With r2SCAN meta-GGA, we obtain for HgAl4Sb4S (R3m) a bulk modulus B of 55 GPa.
Calculations on SrSn2 (P-3m1) with vdW-DF2 yield a bulk modulus B of 30 GPa.
Calculations on RbOsF₆ (R3̄m) with DFT (PBEsol) yield a bulk modulus B of 14 GPa.
With DFT (PBEsol), we obtain for Cd₅ZnS₄Te₂ (P3m1) a bulk modulus B of 53 GPa.
With DFT (PBEsol), we obtain for gold(I) sulfide (Pn3̄m) a bulk modulus B of 82 GPa. Measurements on it find a bulk modulus of 16.4 GPa (cubic cuprite-type, powder, 300 K, diamond-anvil cell synchrotron XRD).
With MACE-MPA-0+D3(BJ) (machine-learned potential), we obtain for Mg₅OSe₄ (I4̄m2) a bulk modulus B of 54 GPa.
Calculations on Ta₃MoAu₂ (Amm2) with PET-OMat-S (machine-learned potential) yield a bulk modulus B of 190 GPa.
Calculations on TiNb₂Ni₂Ru (I4/mmm) with DFT (PBEsol) yield a bulk modulus B of 214 GPa.
With HSE06 hybrid DFT, we obtain for NiAu₃In₂ (P3̄m1) a bulk modulus B of 122 GPa.
With HISS, we obtain for ordered BaGa₂Te₁.₅Se₂.₅ (Pm) a bulk modulus B of 28 GPa.
Calculations on chalcopyrite CuBSe2 (I-42d) with PET-OMAD-S (machine-learned potential) yield a bulk modulus B of 96 GPa.
With DFT (PBEsol), we obtain for CuAg₇P₄ (P4̄3m) a bulk modulus B of 105 GPa.
With Stillinger-Weber (force field), we obtain for Cd5ZnSSe5 (R3) a bulk modulus B of 57 GPa.
With EAM (force field), we obtain for Pt3Pd2 (P-3m1) a bulk modulus B of 263 GPa.
With DFT (PBEsol), we obtain for W₂VSi₆ (Fmmm) a bulk modulus B of 216 GPa.
With HSE06 hybrid DFT, we obtain for MgYNi2Bi2 (P-3m1) a bulk modulus B of 84 GPa.
With EAM (force field), we obtain for Zr₈CoNi₃ (P422) a bulk modulus B of 124 GPa.
Calculations on Sr₂CN₂F₂ (P3̄m1) with DFT (PBEsol) yield a bulk modulus B of 67 GPa.
Calculations on Ba₃MgAg₂ (P4/mmm) with DFT (PBEsol) yield a bulk modulus B of 24 GPa.
With DFT (PBEsol), we obtain for PbN₃Cl (P2₁/m) a bulk modulus B of 47 GPa.
Calculations on LaCo₂Ga (R3̄m) with HSE06 hybrid DFT yield a bulk modulus B of 71 GPa.
Calculations on GeSSe (Cc) with PET-MAD-S 1.6 (machine-learned potential) yield a bulk modulus B of 23 GPa.
With SevenNet-l3i5+D3(BJ) (machine-learned potential), we obtain for AgSnI₃ (P1) (remark: doubtful: the cell is unstable against strain in DFT) a bulk modulus B of 20 GPa.
With PET-OMAD-S (machine-learned potential), we obtain for ordered Ba₀.₅Ca₀.₅AuAs₀.₂₅P₀.₇₅ (Cm) a bulk modulus B of 67 GPa.